Calculations on YRuPdSi2 [I-4m2] with AM05 yield a volume of 16.2 Å³/atom.

With r2SCAN+SOC, we obtain for Sn2Pb2SSe2Te [Pmm2] a volume of 29.9 Å³/atom.

With MS-PBEl, we obtain for Lu3InS [Pm-3m] a volume of 24.6 Å³/atom.

Experiment gives SnCu (P63/mmc) a volume of 19.33 Å³/atom (diffraction). With r2SCAN, we obtain for NiAs-type SnCu [P63/mmc] a volume of 18.6 Å³/atom.

Calculations on Ga3BP4 [Amm2] with r2SCAN+D3(BJ) yield a volume of 18.0 Å³/atom.

When unstrained Ca2SnO4 (Pbam) is measured, the volume is 13.02 Å³/atom (diffraction). Calculations on Ca2SnO4 [Pbam] (ε_biax = +1.5% in the (001) plane) with HISS yield a volume of 13.1 Å³/atom.

Calculations on NaLiZnS2 [P3m1] with PBEsol yield a volume of 17.9 Å³/atom.

Calculations on W2RhCo [I4/mmm] with r2SCAN yield a volume of 13.8 Å³/atom.